GGA-PBEsol gives Co1 Nb6 Rh1 (No. 200) a volume of 16.2 Å^3/atom. LDA gives zinc-blende GaSb (F-43m) (-0.8% biaxial strain in the (001) plane) a volume of 27.9 Å^3/atom. r²SCAN predicts that Ga1 O3 Sb1 (No. 221) has a volume of 11.3 Å^3/atom. r2SCAN+D3(BJ) predicts that C4H9Cl2F3O3PSeSb (P21/c) has a volume of 14.0 Å^3/atom. PET-OMat-S (machine-learned potential) gives Ga6 Mo2 Nb1 Pt2 (No. 8) a volume of 15.9 Å^3/atom. PET-OMat-S (machine-learned potential) predicts that Ag1 Co1 Sn6 (No. 148) has a volume of 24.8 Å^3/atom. SevenNet-0 (machine-learned potential) gives Cs2 I6 Li1 V1 (No. 164) a volume of 41.6 Å^3/atom. r²SCAN predicts that C1 N3 Nb3 Ti1 (No. 156) (uniaxial strain ∥ [11-20]: -1.2%) has a volume of 10.7 Å^3/atom. rVV10 predicts that C6H12Cl2HgN4Se3 (P-1) (remark: doubtful: it relaxed to a cell whose proportions differ from the given one's by over 8%) has a volume of 13.0 Å^3/atom. GFN1-xTB (tight binding) predicts that C2 Ge3 (No. 119) has a volume of 15.9 Å^3/atom. r²SCAN predicts that monoclinic BaBiO3 (No. 12) (uniaxial strain ∥ [001]: -1.5%) has a volume of 16.5 Å^3/atom. Experimentally, unstrained BaBiO3 (C2/m) has a volume of 16.51 Å³/atom (diffraction). r²SCAN gives Ca2 Cd1 O6 U1 (No. 225) a volume of 15.1 Å^3/atom. PET-OMat-S (machine-learned potential) gives As1 B3 P2 (No. 25) a volume of 12.5 Å^3/atom. r2SCAN+D3(BJ) predicts that S (No. 12) has a volume of 21.2 Å^3/atom. In experiments on S (Fddd), the volume is 25.78 Å³/atom (diffraction). r²SCAN gives Cd1 Hg1 S1 Se1 (No. 25) a volume of 27.5 Å^3/atom. PET-OMAD-S+D3(BJ) (machine-learned potential) predicts that C4H12I4N2 (P-1) (at 9 GPa) has a volume of 9.7 Å^3/atom. In the lab, C4H12I4N2 (P-1) at ambient pressure shows a volume of 14.74 Å³/atom (295 K, diffraction).